Calculated properties

Calculations on MgZrNi4 (space group F-43m) with DFT (r2SCAN) (remark: without LO-TO splitting) yield a highest phonon wavenumber at q = 0 (without LO–TO splitting) of 352 cm-1.

With SevenNet-0 (machine-learned potential), we obtain for Ag2NaNbSe4 (space group I-42m, #121) (lattice fixed to that of K2NaNbSe4) (remark: without LO-TO splitting) a highest phonon wavenumber at q = 0 (without LO–TO splitting) of 299 cm-1.

With DFT (r2SCAN), we obtain for α-Li2O (+4.5% axial strain in the [001] direction) (remark: without LO-TO splitting) a highest phonon wavenumber at q = 0 (without LO–TO splitting) of 547 cm-1. In experiments on unstrained Li2O (antifluorite, Fm-3m), the highest zone-centre phonon is 520 cm⁻¹ (powder, Raman spectroscopy).

With PET-OMat-S (machine-learned potential), we obtain for YScZn4 (space group C2/m) (remark: without LO-TO splitting) a highest phonon wavenumber at q = 0 (without LO–TO splitting) of 207 cm-1.

With hybrid DFT (HSE06), we obtain for MgAg2SnS4 (space group P-42m, #111) (ε_biax = -3% in the (001) plane) (remark: without LO-TO splitting) a highest phonon wavenumber at q = 0 (without LO–TO splitting) of 369 cm-1.

With DFT-PBEsol, we obtain for InGa3P3As (space group R3m, #160) (remark: without LO-TO splitting) a highest phonon wavenumber at q = 0 (without LO–TO splitting) of 366 cm-1.

With Stillinger-Weber (force field), we obtain for CdHg2Zn2Se5 (space group R3m) (remark: without LO-TO splitting) a highest phonon wavenumber at q = 0 (without LO–TO splitting) of 319 cm-1.

With SevenNet-0 (machine-learned potential), we obtain for Cr3N2 (space group R-3m, #166) (lattice fixed to that of Mo3N2) (remark: without LO-TO splitting) a highest phonon wavenumber at q = 0 (without LO–TO splitting) of 517 cm-1.

Calculations on CaLiSb (space group I4/mmm) with WC (remark: without LO-TO splitting) yield a highest phonon wavenumber at q = 0 (without LO–TO splitting) of 326 cm-1.

Calculations on SrMgOTe (space group P63mc, #186) with DFT-PBEsol (remark: without LO-TO splitting) yield a highest phonon wavenumber at q = 0 (without LO–TO splitting) of 631 cm-1.

Calculations on InGa3P4 (space group Pm) (at 3 GPa) with DFT (r2SCAN) (remark: without LO-TO splitting) yield a highest phonon wavenumber at q = 0 (without LO–TO splitting) of 402 cm-1.

Calculations on HfNb2MoO6 (space group R3, #146) (lattice fixed to that of HfV2MoO6) with DFT-PBEsol (remark: doubtful: the cells may be in different spin or electronic states, so their differences needn't come from the stated change; without LO-TO splitting) yield a highest phonon wavenumber at q = 0 (without LO–TO splitting) of 697 cm-1.